DFT results

We ran r2SCAN+rVV10 on UBr2Cl2 in C2/m and found that its volume per atom is 31.6 A^3/atom.

Measurements on C6H4N3Cl (P-1) find a volume of 10.63 Å³/atom (100 K, diffraction). When C6H4N3Cl in P-1 is calculated with r2SCAN+rVV10, the volume per atom is 10.2 A^3/atom.

We ran r2SCAN+rVV10 on Cs2TlScS4 in Fddd and found that its volume per atom is 33.7 A^3/atom.

When Tl2TiI4Cl2 in C2/m is calculated with r2SCAN+rVV10, the volume per atom is 33.3 A^3/atom.